DFT results

| Formula | Symmetry | System | lab value | Method | Remark | Result |
|---|---|---|---|---|---|---|
| La4 Sr1 | I4/mmm, No. 139 | (101) facet, 11.0 Å thick film | - | r²SCAN+D3(BJ)+SOC | doubtful: it includes the strain energy of another functional's geometry | γ_surf 0.8 J/m2 |
| Ba2CuO4 | I4/mmm | (001) surface, 12.8 Å film | - | rev-vdW-DF2 | - | electron work function 3.4 eV |
| B4 Ru1 U1 | Cmmm, No. 65 | (010) facet, 14.0 Å thick film | - | BEEF-vdW | doubtful: it includes the strain energy of another functional's geometry | γ_surf 3.0 J/m2 |
| Al1 Ir3 Ru1 Ta3 | I4/mmm, No. 139 | - | - | optB86b-vdW | doubtful: it includes the strain energy of another functional's geometry | E_mix (ref. Ta3Ru4Al and Ta3Ir4Al, both P4/mmm) 23.51 meV atom⁻¹ |
| Al3 Ru4 W1 | I4/mmm, No. 139 | - | - | MACE-MPA-0 (machine-learned potential) | - | Hill-averaged shear modulus GH 135.8 GPa; Young's modulus E in the Hill approximation 348.2 GPa; elastic stiffness constant C11 467.9 GPa; elastic stiffness constant C12 179.3 GPa; elastic stiffness constant C13 166.9 GPa; elastic stiffness constant C33 435.6 GPa |
| Cu3 In1 O2 | Cmce, No. 64 | (110) facet, 6.9 Å thick film | - | DFT-r2SCAN | - | ionization energy 4.6 eV |
| Zn2Hg2STe3 | Cm | - | - | DFT-PBEsol | - | lattice parameter a 7.511 angstrom; length of lattice vector b 4.341 angstrom; unit cell dimension c 14.36 angstrom; D_calc 6.820 g/cc; average nearest-neighbor distance ⟨dNN⟩ 2.565 angstrom; mean S NN distance 2.307 angstrom |
| Se10 Sn4 Ti1 | - | freestanding sheet | - | DFT-r2SCAN | - | lattice parameter a 3.784 angstrom; length of lattice vector b 33.00 angstrom; z_max − z_min of the atomic positions 3.204 angstrom |
| Ag4 Au3 Mg2 | C2/m, No. 12 | - | - | DFT-r2SCAN | - | mean atomic volume 17 Å3/atom |
| C1 N2 Ta3 | P-6m2, No. 187 | Si replacing C, sublattice concentration 1/8 | - | DFT (LDA) | - | density of states N(E) averaged over approximately EF ± 0.4 eV 0.431 states/eV per atom |
| ordered Mg0.5Cd0.5O | Pmmn, No. 59 | (001) facet, 12.8 Å thick film | - | HISS | doubtful: it includes the strain energy of another functional's geometry | γ_surf 1.4 J/m2 |
| Ta10Nb | - | (001) film, about 7 Å thick ({510} on the underlying cubic axes), with V for the outermost Ta | - | DFT-HSE06 | - | computed Eg 0.0 eV |
| Ru1 V3 | Cmcm, No. 63 | (001) facet, 8.4 Å thick film | - | WC | - | electron work function 4.4 eV |
| Ba2 In1 Pt2 | C2/c, No. 15 | (010) facet, 9.3 Å thick film | - | HISS | - | density of states N(E) averaged over approximately EF ± 0.2 eV 0.425 states/eV per atom |
| PtPdCu6 | P4/mmm | neutral Pd vacancy, 32-atom cell, from the pure elements | - | DFT-PBEsol | - | formation energy E_f 1.9 eV |
| Ga1 Hf6 Sb2 | P-62m, No. 189 | - | - | DFT-r2SCAN | - | formation energy -0.6 eV per atom |
| Mg1 Ni1 Si3 | I4mm, No. 107 | neutral Si-on-Mg antisite, 25-site supercell, all Δμ = 0 relative to the elemental phases | - | DFT-PBEsol | - | formation energy E_f 1.3 eV |
| Ni | Fm-3m | - | band gap 0 eV (a metal, no gap) | DFT-r2SCAN | - | computed Eg 0.0 eV |
| Mg9 Si5 | P6_3/m, No. 176 | - | - | optPBE-vdW | doubtful: it includes the strain energy of another functional's geometry | formation energy -0.1 eV per atom |
| Pb4 Se4 Sn1 Te4 Zn3 | C2/m, No. 12 | - | - | DFT-PBEsol | - | mean atomic volume 27 Å3/atom |
| TiRh5Zn2 | I4/mmm | - | - | MACE-MPA-0 (machine-learned potential) | - | K0 186 GPa |
| Mo2 S2 Se1 Te1 | - | freestanding sheet | - | DFT (LDA) | doubtful | electron affinity 4.0 eV |
| NiBi | Cmcm | - | NiBi (B8_1, P63/mmc): band gap 0 eV (a metal, no gap) | DFT-HSE06 | - | computed Eg 0.0 eV |
| Ag4Si | Cc | - | - | DFT-r2SCAN | doubtful | density of states N(E) averaged over approximately EF ± 0.4 eV 0.128 states/eV per atom |